| formula | symmetry | case | functional | remark | result | lab value |
|---|---|---|---|---|---|---|
| Y2IrZn | P4/mmm | - | DFT-r2SCAN | doubtful | average Fermi velocity 5.571 10⁵ m/s | - |
| TaNbNi | P4/nmm, no. 129 | - | LAK | - | volume per atom 16.2 Å3/atom | - |
| La3Sn4Ge2 | C2/m, no. 12 | - | DFT-PBEsol | - | volume per atom 26.8 Å3/atom | - |
| KNiSO4 | C2/m | - | PBE+U | - | maximum spin magnetic moment on a single atom 1.850 μ_B | - |
| Ca3GeO | Imma | +2% uniaxial strain along [100] | DFT-r2SCAN | - | volume per atom 21.1 Å3/atom | unstrained Ca3GeO (Pm-3m): volume 21.14 Å³/atom (diffraction) |
| Ba2SiO4 | P21/m | - | DFT-HSE06 | - | lattice parameter along the a axis 5.838 angstrom; lattice parameter b 5.724 angstrom; c-axis length 7.781 angstrom; calculated density 4.812 g/cc; average nearest-neighbor distance 1.924 angstrom; lattice parameter β (conventional cell) 103.3 ° | Ba2SiO4 (Pnma): density 5.48 g/cm³ (Eu2+-activated phosphor) |
| YOI | P4/nmm | - | rVV10 | - | calculated smallest direct gap 3.468 eV | - |
| C6H5IN2 | P-1 | at 4 GPa | r2SCAN+D3(BJ) | - | effective mass of electrons 1.24 mₑ | - |
| Lu3C2 | P-3m1 | - | DFT-HSE06 | - | formation energy per atom -0.44 eV atom⁻¹ | - |
| Zn2SiO4-V | - | biaxially strained by -3.6% in the (100) plane, cell otherwise fixed | rigid-ion Morse (force field) | - | ΔE vs. the undeformed cell 36.57 meV per atom; average in-plane stress (tensile positive) -18.78 GPa | - |
| SnS2 | R-3m, no. 166 | under 4 GPa | RS-DDH | doubtful: the k-mesh, or the interpolation on it, may be too coarse | calculated band gap 2.07 eV | SnS2 (CdI2 type, P-3m1) at ambient pressure: band gap 2.21 eV (indirect, optical absorption) |
| C9H11NS3 | P1, no. 1 | - | r2SCAN+D3(BJ) | - | directionally averaged hole effective mass (harmonic mean) 3.088 mₑ | - |
| Pb2HfS4 | Pbam | - | PET-OMAD-S (machine-learned potential) | - | volume per atom 23.9 Å3/atom | - |
| In3Ga2NAs4 | Cm, no. 8 | - | mBJ | - | calculated smallest direct gap 0.215 eV | - |
| HgN6 | P21/c | - | PET-OMat-S+D3(BJ) (machine-learned potential) | without LO-TO splitting | highest Γ-point phonon frequency 2235 1/cm | - |
| ordered LiBr0.5I0.5 | P4/mmm, no. 123 | - | DFT-PBEsol | doubtful | lowest zone-center optical phonon frequency (negative if imaginary) -37.57 1/cm | - |